First-principles data

Task: estimate the DFT-PBEsol result for Ga2TaPO8 (Cmmm) (at p = 6 GPa).
Answer: Debye temperature (elastic) 647.4 K

Task: estimate the PET-OMAD-S (machine-learned potential) result for In3Al3As4Sb2 (Cm).
Answer: Debye temperature (elastic) 252.2 K

Q: What does DFT-r2SCAN give for B6P3AsSb2 (P3m1)?
A: The Debye temperature (elastic) is 701.0 K.

Task: estimate the DFT-PBEsol result for Na3ClI2 (Imm2).
Answer: Debye temperature (elastic) 76.16 K

Task: estimate the DFT-PBEsol result for silver zinc scandium selenide (AgZn2ScSe4) (Pm).
Answer: Debye temperature (elastic) 184.2 K

Task: estimate the DFT-r2SCAN result for Mg2BeCd3Te6 (P3m1).
Answer: Debye temperature (elastic) 180.4 K

Q: What does DFT-PBEsol give for SrPdSn2 intermetallic (Cmcm)?
A: The Debye temperature (elastic) is 207.6 K.

Task: estimate the AM05 result for LaTaP2 (R-3m).
Answer: Debye temperature (elastic) 359.4 K

Q: What does SOGGA give for PbZnTe2 (P4/mmm)?
A: The Debye temperature (elastic) is 185.7 K.

Task: estimate the DFT-PBEsol result for MgZnLa2In2 intermetallic (Immm).
Answer: Debye temperature (elastic) 217.3 K

Task: estimate the rVV10 result for NaNCO (Cmcm).
Answer: Debye temperature (elastic) 362.6 K

Q: What does DFT-PBEsol give for Ag3Cu intermetallic (Pmmn)?
A: The Debye temperature (elastic) is 243.9 K.

Task: estimate the DFT-PBEsol result for barium strontium iodide (Ba2SrI6) (P-62m).
Answer: Debye temperature (elastic) 146.3 K

Q: What does DFT-HSE06 give for tantalum zinc carbide (Ta2ZnC) (R-3m)?
A: The Debye temperature (elastic) is 384.3 K.

Task: estimate the DFT-PBEsol result for rubidium thallium arsenide (Rb2TlAs) (Amm2).
Answer: Debye temperature (elastic) 118.3 K

Q: What does optB88-vdW give for kotulskite (PdTe) (P63/mmc)?
A: The Debye temperature (elastic) is 184.0 K.
In the lab, PdTe (P63/mmc) shows a Debye temperature of 213 K (NiAs-type hexagonal, single crystal, calorimetric, low-temperature specific heat).